Simulation summary

| Crystal | Symmetry | Method | V/N [Å^3/atom] | expt. |
|---|---|---|---|---|
| CeNa$_2$SrTe$_4$ | #10 | r2SCAN+rVV10 | 33.4 | - |
| Cu$_2$NbNdO$_8$Sr$_2$ | #140 | r²SCAN | 12.6 | - |
| Cs2UNp2Se6 | C2/m | r2SCAN+rVV10 | 36.1 | - |
| Ag14Mn2Te9 | P-1 | r2SCAN+rVV10 | 25.2 | - |
| K$_2$Li$_2$O$_4$Pu | #12 | r²SCAN | 14.2 | - |
| C$_{10}$H$_{14}$N$_8$O$_2$ | #2 | r2SCAN+rVV10 | 8.4 | volume = 9.13 Å³/atom (293 K, diffraction) |
| PdAg2Zn5 | I4/mmm | r²SCAN | 14.7 | - |
| Mn3Sb2O4Br4 | Cmce | r2SCAN+U+rVV10 | 22.7 | - |
| Tl2HgVCl6 | I4/m | r2SCAN+U+rVV10 | 25.6 | - |
| C$_8$H$_{12}$O$_2$ | #14 | r2SCAN+rVV10 | 7.3 | volume = 8.02 Å³/atom (223 K, diffraction) |
| In$_2$PmPrTe$_4$ | #10 | r2SCAN+rVV10 | 34.9 | - |
| CuAs2Te | C2/m | r²SCAN | 20.7 | - |
| OSc$_3$Zr | #123 | r²SCAN | 18.9 | - |
| Ca$_6$MgPd$_2$ | #71 | r²SCAN | 30.6 | - |
| BiO$_6$SbZr | #163 | r²SCAN | 13.9 | - |
| Au$_2$LaSr$_2$ | #127 | r²SCAN | 31.3 | - |
| ErHO | #216 | r²SCAN | 11.7 | - |
| CoSiZr | #129 | r²SCAN | 14.9 | - |
| K3MnRe2O9 | P-3m1 | r2SCAN+U | 12.5 | - |
| FeRuZr$_2$ | #123 | r²SCAN | 16.9 | - |
| NaSr2DyF8 | I-4m2 | r²SCAN | 14.7 | - |
| Co$_5$Ir | #12 | r²SCAN | 11.7 | - |
| Ac$_2$O$_6$Rb$_3$Y | #12 | r²SCAN | 19.9 | - |
| IK$_2$Na$_2$O$_6$ | #12 | r²SCAN | 15.8 | - |